Simulation summary

AlB2-type niobium diboride by HSE06 hybrid DFT -> volume per atom 9.1 Å³/atom
Ti2Al3Pt3 intermetallic in R-3m, No. 166, SL with (m, n) = (1, 1) by HSE06 hybrid DFT -> volume per atom 15.0 Å³/atom
Sc2NiPd in P4/mmm, 1 + 1 superlattice by SevenNet-l3i5 (machine-learned potential) -> volume per atom 17.1 Å³/atom
AsS2Sc3 in Immm, No. 71 by r2SCAN meta-GGA -> volume per atom 18.7 Å³/atom
Cs2AgF5 in P4/mmm by r2SCAN meta-GGA -> volume per atom 22.2 Å³/atom
Eu2FHLi2Te2 in P2_1/m, No. 11, SL with (m, n) = (2, 2) by r2SCAN meta-GGA -> volume per atom 21.3 Å³/atom
In8S2SeTe in Pmm2, No. 25, SL with (m, n) = (1, 1) by HSE06 hybrid DFT -> volume per atom 27.2 Å³/atom
CdCN2 in R-3m by r2SCAN meta-GGA -> volume per atom 13.3 Å³/atom; vs observed: volume = 13.10 Å³/atom (diffraction)
InSSe in C2/m, No. 12 by r2SCAN meta-GGA -> volume per atom 23.7 Å³/atom
GeO2V in R-3m, No. 166 by GGA-PBEsol (remark: doubtful) -> volume per atom 11.1 Å³/atom
delafossite silver aluminate in R-3m, No. 166 by GGA-PBEsol -> volume per atom 11.0 Å³/atom; vs observed: AgAlO2 (P63/mmc): volume = 11.09 Å³/atom (diffraction)
Au8CuAgIn2 intermetallic in Pmmm, No. 47, SL with (m, n) = (1, 1) by PET-OMat-S (machine-learned potential) -> volume per atom 18.3 Å³/atom